Computed values

formula, symmetry, case, observed, method, V/N [Å3/atom]
AlBP₂, R3m, -, -, PBEsol, 15.8
antifluorite Li₂S, -, P = 20 GPa, Li2S (Fm-3m) at ambient pressure: volume 15.62 Å³/atom (diffraction), PET-OMAD-S (machine-learned potential), 11.4
cubic CsCdCl₃, -, -, volume 28.12 Å³/atom (diffraction), PBEsol, 28.3
WMoCV, P3m1, -, -, MACE-MPA-0 (machine-learned potential), 13.2
InMgBi, P4/nmm, -, -, r2SCAN, 28.7
fluorite-type SrCl₂, Fm3̄m, -, volume 28.23 Å³/atom (diffraction), LDA, 26.2
B1 NaCl, -, -, "volume 22.42 Å³/atom (295 K, diffraction)", r2SCAN, 21.9
purple plague (AuAl2), Fm-3m, at 5 GPa, AuAl2 (Fm-3m) at ambient pressure: volume 18.00 Å³/atom (diffraction), MACE-MPA-0 (machine-learned potential), 17.8
CdS, Cmc2₁, -, CdS (F-43m): volume 24.81 Å³/atom (diffraction), PBEsol, 24.8
B3 AlP, -, -, -, PET-OMat-S (machine-learned potential), 20.9
Ag₂Ga₃, P3̄m1, -, -, SCAN, 18.3
wurtzite CdSe, P63mc, at 3 GPa, CdSe (P63mc) at ambient pressure: volume 28.05 Å³/atom (diffraction), revPBE, 28.6
rock salt PbTe, -, -, "volume 33.36 Å³/atom (120 K, diffraction)", PBE, 35.2
Al3PSb2, I-4m2, -, -, PBE, 27.0
hcp Ag, P63/mmc, -, volume 17.81 Å³/atom (diffraction), PBE+D3, 16.9
theta-TaN, -, P = 12 GPa, TaN (P-6m2) at ambient pressure: volume 10.78 Å³/atom (diffraction), r2SCAN, 10.4